DFT results

NiCu$_3$Al$_8$ (C222, orthorhombic), at 12 GPa
functional: DFT-PBEsol
mean atomic volume: 13.1 Å³/atom

BaVMnP$_2$ (C2, monoclinic)
functional: MACE-MPA-0 (machine-learned potential)
mean atomic volume: 19.8 Å³/atom

NbIrSi (Pnma, orthorhombic)
functional: DFT-r2SCAN
mean atomic volume: 14.8 Å³/atom
measured: volume = 14.76 Å³/atom (diffraction)

MgCd4Zn2Te7 (Imm2), +1% uniaxial strain along [100]
functional: DFT-PBEsol
mean atomic volume: 32.3 Å³/atom

KBaHgBi (F$\bar{4}$3m, cubic)
functional: PET-MAD-S 1.6 (machine-learned potential)
mean atomic volume: 37.7 Å³/atom

LaHfNO$_2$ (Pmma, orthorhombic), at 2.5 GPa
functional: DFT-r2SCAN
mean atomic volume: 13.8 Å³/atom

YCuSi (P4/nmm, tetragonal), at 3 GPa
functional: AM05
mean atomic volume: 17.3 Å³/atom
measured: YCuSi (P63/mmc) at ambient pressure: volume = 18.49 Å³/atom (diffraction)

In$_8$NAs$_7$ (R3, rhombohedral)
functional: optPBE-vdW
mean atomic volume: 25.6 Å³/atom

C$_{14}$H$_{12}$O$_8$S$_4$ (P$\bar{1}$, triclinic), at 4.5 GPa
functional: rVV10
mean atomic volume: 9.1 Å³/atom
measured: C14H12O8S4 (P-1) at ambient pressure: volume = 11.43 Å³/atom (100 K, diffraction)

Ag2HgGeSe2Te2 (P1), P1 order with 67% unlike pairs
functional: DFT-PBEsol
mean atomic volume: 28.5 Å³/atom

CoNi$_5$In$_2$ (I4/mmm, tetragonal)
functional: HISS
remark: doubtful: the cell isn't fully relaxed
mean atomic volume: 14.3 Å³/atom

ordered LaBiO$_2$I$_{1.5}$Br$_{0.5}$ (I4mm, tetragonal)
functional: r2SCAN+D3(BJ)
mean atomic volume: 24.8 Å³/atom